* SiO2 in Ibam, at 8 GPa: PET-MAD-S 1.6+D3(BJ) (machine-learned potential) atomic volume 10.4 Å³/atom [experiment: SiO2 (P3121) at ambient pressure: volume 12.62 Å³/atom (diffraction)]